Calculated properties

In experiments on unstrained SrTiO3 (cubic perovskite, Pm-3m), the highest zone-centre phonon is 546.1 cm⁻¹ (single crystal, 300 K, FTIR reflectivity). PET-OMat-S (machine-learned potential) gives cubic SrTiO$_{3}$ (-1.5% uniaxial strain along [001]) (remark: without LO-TO splitting) an ω$_{max}$(Γ) of 534 cm⁻¹.

In experiments on unstrained MgO (Fm-3m), the static permittivity is 9.8 (bulk). PBEsol predicts that MgO (+3% biaxial strain in the (001) plane) has a total (electronic + ionic) dielectric constant of 13.

rigid-ion Morse (force field) predicts that Mg2ZnO3 (P-3m1) (+1.6% uniaxial strain along [1-100], other dimensions held) has a strain energy E$_{s}$ of 2.294 meV per atom and a stress along the uniaxial loading direction (positive for tension) of 4.823 GPa.

PET-OMAD-S (machine-learned potential) predicts that Ta2CS (R-3m) (-2.4% biaxial strain in the (10-10) plane) (remark: without LO-TO splitting) has an ω$_{max}$(Γ) of 710 cm⁻¹.

In experiments on FeNi (P4/mmm), the volume is 11.49 Å³/atom (diffraction). MEAM (force field) predicts that L10 FeNi (P4/mmm) has a volume of 12 Å3/atom.

rev-vdW-DF2 gives WMoS2Te2 (P-6m2) (+1.6% biaxial strain in the (10-10) plane) a volume of 22 Å3/atom.

LDA gives trigonal Nb$_{2}$Mo$_{2}$S$_{5}$Se$_{3}$ (P3m1, no. 156) (remark: doubtful) an electronic DOS in a window of about ±0.4 eV centered on the Fermi energy of 0.381 states/eV per atom.

r2SCAN gives monoclinic Si$_{4}$GeSn$_{3}$ (P2, no. 3) (-1% biaxial strain in the (001) plane) an a-axis lattice constant of 5.808 Å, a lattice parameter b of 5.863 Å, a c-axis length of 5.926 Å, a D$_{calc}$ of 4.453 g/cm3, an average nearest-neighbor distance of 2.478 Å and a d$_{min}$(Sn–first shell) of 2.571 Å.

PBE predicts that cubic VZn$_{3}$ (Pm-3m, no. 221) (-4.5% biaxial strain in the (001) plane) has a lowest optical phonon frequency at Γ (imaginary shown as negative) of 149.1 cm⁻¹.

In the lab, Si3N4 (P63/m) shows a formation enthalpy of -828 kJ/mol, or -1.226 eV/atom (powder, 298.15 K, fluorine combustion calorimetry). PET-MAD-S 1.6 (machine-learned potential) gives beta-Si3N4 (P63/m) a heat of formation of -1.3 eV per atom.

PET-OMat-S (machine-learned potential) predicts that BaCaZr2O6 (P4/mmm) (at 6 GPa) has a volume of 14 Å3/atom.

PBE predicts that hexagonal ZrSiC$_{2}$ (P6$_{3}$mc, no. 186) (+1.2% biaxial strain in the (0001) plane) has an electron effective mass of 0.50 m₀.

PBE+D3(BJ) gives a sheet of HgZnI4 a conduction band minimum below the vacuum level of 4.2 eV.

PBEsol predicts that trigonal InBP$_{2}$ (P3m1, no. 156) has a heat of formation of 0.2 eV per atom.

PET-OMat-S (machine-learned potential) predicts that orthorhombic TaNbO$_{4}$ (Cmmm, no. 65) (at 4 GPa) has a volume of 12 Å3/atom.

PBEsol predicts that orthorhombic MgHfTiO$_{5}$ (Amm2, no. 38) (-1% biaxial strain in the (100) plane) has a strain energy E$_{s}$ of 2.780 meV per atom and a mean biaxial stress (tension positive) of -3.659 GPa.

Experiment gives Pd3Fe (Pm-3m) a band gap of 0 eV (a metal, no gap). TPSS predicts that L12 Pd$_{3}$Fe has a computed energy band gap of 0.0 eV.

LDA predicts that trigonal Ge$_{2}$SbGaTe$_{5}$ (P3m1, no. 156) has a heat of formation of -0.1 eV per atom.

PBE predicts that Ta3Nb3C4N2 (Pm) (+1.5% uniaxial strain along [001]) has a longest Nb–X distance (X = first-shell neighbor) of 2.214 Å and a mean transverse strain ε$_{trans}$ of -0.435 %.

LDA gives monoclinic Hf$_{3}$MoTi$_{2}$N$_{6}$ (C2/m, no. 12) (remark: doubtful: it includes the strain energy of another functional's geometry) a heat of formation of -1.9 eV per atom.

r2SCAN gives monoclinic ZrPtNi$_{2}$Si$_{4}$ (Pm, no. 6) a d$_{min}$(Si–first shell) of 2.250 Å and a longest Si–X distance (X = first-shell neighbor) of 2.865 Å.

revPBE+SOC predicts that trigonal AuCuSn$_{2}$ (P-3m1, no. 164) has an electronic DOS in a window of about ±0.2 eV centered on the Fermi energy of 0.316 states/eV per atom and a mean magnitude of the group velocity on the Fermi surface of 10.95 10⁵ m/s.

LDA predicts that rhombohedral YCl (R-3m, no. 166) has a volume of 25 Å3/atom.

PET-OMat-S (machine-learned potential) predicts that rhombohedral Ru$_{4}$Co (R-3m, no. 166) (remark: without LO-TO splitting) has an ω$_{max}$(Γ) of 232 cm⁻¹.

AM05 predicts that TiSiO4 (F-43m) (started as I-4) has an energy per atom referenced to the F-43m structure of 0.00 meV per atom.

PBEsol predicts that orthorhombic MnNbO$_{4}$ (Cmmm, no. 65) (remark: not the ground state; without LO-TO splitting) has an ω$_{max}$(Γ) of 739 cm⁻¹.

PBEsol gives rhombohedral Al$_{4}$PAs$_{3}$ (R3m, no. 160) an a-axis lattice constant of 3.980 Å, a c-axis length of 38.99 Å, a D$_{calc}$ of 3.388 g/cm3, an average nearest-neighbor distance of 2.423 Å, a d$_{min}$(Al–first shell) of 2.372 Å and a longest Al–X distance (X = first-shell neighbor) of 2.459 Å.

MACE-MPA-0 (machine-learned potential) gives KAsSiO (R3m) (remark: doubtful: it relaxed to a cell whose proportions differ from the given one's by over 8%) a heat of formation of -0.6 eV per atom.

optB88-vdW predicts that tetragonal ScInN$_{2}$ (P4/mmm, no. 123) (+0.75% uniaxial strain along [001]) has a volume of 12 Å3/atom.

PBEsol gives monoclinic In$_{2}$ScAlN$_{4}$ (Pm, no. 6) (+3% biaxial strain in the (100) plane, other dimensions held) an average nearest-neighbor distance of 2.034 Å, a d$_{min}$(Al–first shell) of 1.928 Å and a longest Al–X distance (X = first-shell neighbor) of 2.050 Å.

In experiments on NiAs2 (Pnnm), a = 4.758, b = 5.795, c = 3.545 Å (powder, on the paper's own axes) and the density is 7.091 g/cm³ (rammelsbergite, X-ray density). PBEsol predicts that marcasite-type NiAs$_{2}$ has an a-axis lattice constant of 4.724 Å, a lattice parameter b of 5.752 Å, a c-axis length of 3.535 Å, a D$_{calc}$ of 7.209 g/cm3 and an average nearest-neighbor distance of 2.330 Å.

PET-OMat-S (machine-learned potential) gives WGeSi (Cm) (-1.6% uniaxial strain along [001]) a volume of 14 Å3/atom.